Simulation summary

With SOGGA, we obtain for orthorhombic BiAg<sub>3</sub>Se<sub>4</sub> (space group Pmm2, no. 25) a theoretical band gap of 0.0 eV. With hybrid DFT (HSE06), we obtain for MgAg2SnSe4 (space group I-42m) a theoretical band gap of 1.1 eV. With DFT (PBEsol), we obtain for monoclinic Zn<sub>2</sub>CdBeTeSe<sub>3</sub> (space group Pm, no. 6) a theoretical band gap of 0.4 eV. With DFT (PBEsol), we obtain for tetragonal Pb<sub>2</sub>ZnY (space group P4/nmm, no. 129) a theoretical band gap of 0.0 eV. With DFT (PBEsol), we obtain for tetragonal ordered Pb<sub>3</sub>Si<sub>0.5</sub>Ge<sub>0.5</sub>O (space group P4/mmm, no. 123) a theoretical band gap of 0.0 eV. With DFT (r2SCAN), we obtain for trigonal PtTaHf<sub>2</sub>S<sub>8</sub> (space group P3m1, no. 156) a theoretical band gap of 0.0 eV. With HSEsol, we obtain for Mo3S4 (space group R-3) (at 6 GPa) a theoretical band gap of 0.0 eV. Experiment gives Mo3S4 (Mo6PbS8 type, R-3) at ambient pressure a band gap of 0 eV (a metal, no gap). Calculations on orthorhombic ordered GaSb<sub>0.5</sub>PAs<sub>0.5</sub> (space group Pmm2, no. 25) with hybrid DFT (HSE06) yield a theoretical band gap of 0.0 eV. Calculations on MnCr2SiSe6 (space group R3) with hybrid DFT (HSE06) yield a theoretical band gap of 0.7 eV. With DFT (r2SCAN), we obtain for InSnCu2 (space group P-3m1) (P-3m1 order with 25% unlike pairs) a theoretical band gap of 0.0 eV. With DFT (r2SCAN), we obtain for γ′-trinickel aluminide (space group Pm-3m, no. 221) (ε<sub>biax</sub> = +2% in the (001) plane, all other strains zero) a theoretical band gap of 0.0 eV. Experimentally, unstrained Ni3Al (Cu3Au type, Pm-3m) has a band gap of 0 eV (a metal, no gap). Calculations on monoclinic SnIn<sub>2</sub>Ni<sub>4</sub>Sb (space group Pm, no. 6) (in the Cu<sub>4</sub>In<sub>2</sub>SnSb lattice) with hybrid DFT (HSE06) yield a theoretical band gap of 0.0 eV. Calculations on tetragonal AgY<sub>5</sub>Se<sub>8</sub> (space group I-4, no. 82) with mBJ yield a theoretical band gap of 1.8 eV. Calculations on tetragonal PdPt<sub>2</sub>Ni<sub>2</sub>Ru (space group P4/mmm, no. 123) with hybrid DFT (HSE06) yield a theoretical band gap of 0.0 eV. Calculations on tetragonal Sn<sub>4</sub>Ir<sub>5</sub>Hf (space group P4/mmm, no. 123) with DFT (r2SCAN) yield a theoretical band gap of 0.0 eV. Calculations on monoclinic Pb<sub>7</sub>SnIr<sub>2</sub> (space group Cm, no. 8) with r2SCAN-L yield a theoretical band gap of 0.0 eV. With DFT (LDA), we obtain for cubic CoFeTaTi (space group F-43m, no. 216) (under biaxial strain of -2% in the (001) plane) a theoretical band gap of 0.0 eV. Calculations on triclinic CuAg<sub>2</sub>PO<sub>4</sub> (space group P1, no. 1) (-1.6% axial strain in the [001] direction) with hybrid DFT (HSE06) yield a theoretical band gap of 1.6 eV. Calculations on XeF2 (space group I4/mmm) (at 8 GPa) with B1WC yield a theoretical band gap of 3.5 eV. With DFT (LDA), we obtain for trigonal Zr<sub>3</sub>Hf<sub>2</sub>N<sub>4</sub> (space group P-3m1, no. 164) a theoretical band gap of 0.0 eV. With HSE06+D3(BJ), we obtain for monoclinic C<sub>4</sub>H<sub>4</sub>As<sub>8</sub> (space group P2<sub>1</sub>/c, no. 14) (at 4 gigapascals) a theoretical band gap of 0.0 eV. With DFT (r2SCAN), we obtain for hexagonal In<sub>3</sub>Pd<sub>2</sub>Y<sub>3</sub> (space group P-62m, no. 189) (under biaxial strain of -1.6% in the (0001) plane) a theoretical band gap of 0.0 eV. Calculations on CdSn2O3 (space group P4mm) with HSE06+D3(BJ) yield a theoretical band gap of 0.6 eV. Calculations on C15H26O3S (space group P1) (at 1 GPa) with HSE06+D3(BJ) (remark: doubtful: the cell may not be fully relaxed) yield a theoretical band gap of 5.7 eV. With AM05, we obtain for orthorhombic Al<sub>7</sub>P<sub>3</sub>As<sub>3</sub>Sb (space group Imm2, no. 44) a theoretical band gap of 0.8 eV. Calculations on Ba2AlSnP (space group P21/m) with hybrid DFT (HSE06) yield a theoretical band gap of 0.5 eV. Calculations on monoclinic AuAgS<sub>2</sub> (space group C2/m, no. 12) with r2SCAN+D3(BJ) yield a theoretical band gap of 0.0 eV. With DFT (r2SCAN), we obtain for orthorhombic TiCs<sub>2</sub>Br<sub>4</sub>I<sub>2</sub> (space group Immm, no. 71) a theoretical band gap of 1.4 eV. When TiCs2Br4I2 (alloy, Fm-3m) is measured, the optical gap is 1.13 eV (indirect optical onset). Calculations on tetragonal magnesium antimonate (space group P-42<sub>1</sub>m, no. 113) (in the MgBi<sub>2</sub>O<sub>6</sub> lattice) with DFT (PBEsol) yield a theoretical band gap of 0.0 eV. Experimentally, unstrained MgSb2O6 (P42/mnm) has an optical gap of 4.3 eV (powder, optical). Calculations on InGaAl5As7 (space group R3m) (on the lattice of InGaAl5P7) with hybrid DFT (HSE06) yield a theoretical band gap of 1.3 eV. With DFT (LDA), we obtain for monoclinic yttrium(III) sulfide (space group P2<sub>1</sub>/m, no. 11) (in the Bi<sub>2</sub>S<sub>3</sub> lattice) a theoretical band gap of 1.8 eV. When unstrained Y2S3 (monoclinic, P21/m) is measured, the band gap is 2.58 eV. With optB88-vdW, we obtain for trigonal ordered LiVSe<sub>1.5</sub>S<sub>0.5</sub> (space group P3m1, no. 156) (in the Li<sub>2</sub>Nb<sub>2</sub>Se<sub>3</sub>S lattice) (remark: doubtful: the gap is so narrow that the bands may be crossed or inverted) a theoretical band gap of 0.1 eV.